Computed values

PET-OMat-S (machine-learned potential) gives Ru$_2$SnSi [P$\bar{6}$m2] a mean atomic volume of 17.9 Å^3/atom.
PET-OMAD-S (machine-learned potential) gives Cd2AsCl [R3m] (+0.8% biaxial strain in the (0001) plane) a mean atomic volume of 29.2 Å^3/atom.
r²SCAN gives CoNiSi$_4$ [R$\bar{3}$m] a density of states N(E) averaged over approximately E$_F$ ± 0.4 eV of 0.176 states/eV per atom.
GGA-PBE gives SnSi$_2$ [I$\bar{4}$m2] a mean atomic volume of 25.3 Å^3/atom.
As measured, InAs (F-43m) has a volume of 27.79 Å³/atom (diffraction). GGA-PBEsol predicts that B1 indium monoarsenide has a mean atomic volume of 22.6 Å^3/atom.
GGA-PBE predicts that Hf$_4$C$_3$N [R$\bar{3}$m] has a density of states N(E) averaged over approximately E$_F$ ± 0.2 eV of 0.152 states/eV per atom.
GGA-PBEsol predicts that Hf₂SrBaO₆ [P4/mmm] (shear strain of +3.6% between the [110] and [001] directions) has an electron effective mass m* of 0.46 mₑ.
PBE+U gives BaNiAlF7 [C2/c] a ΔH$_f$ of -3.49 eV atom⁻¹.
PBE+D3(BJ) gives Ga$_3$Se$_2$S [Cm] an orientationally averaged effective hole mass (harmonic average) of 0.270 mₑ.
GGA-PBEsol predicts that Pb3ZrTi2O9 [Pm] (+4.5% shear strain between [100] and [010]) (remark: doubtful) has an orientationally averaged effective hole mass (harmonic average) of 0.521 mₑ.
PET-OMat-S (machine-learned potential) predicts that Cu$_3$Al [P4/mmm] (under uniaxial strain of -3% in the [001] direction) has a frequency of the lowest Γ-point optical mode (negative values denote imaginary frequencies) of 143.9 1/cm.
MACE-MPA-0 (machine-learned potential) gives barium gallate [Cc] a polycrystalline shear modulus in the Voigt-Reuss-Hill approximation of 32.91 GPa, a Young's modulus E in the Hill approximation of 85.66 GPa, a Poisson's ratio (Voigt–Reuss–Hill average) of 0.301, a speed of sound (longitudinal, polycrystalline) of 4.866 km s⁻¹, a transverse sound velocity v$_t$ of the polycrystalline aggregate of 2.595 km s⁻¹ and a Debye temperature from elastic constants of 338.7 K.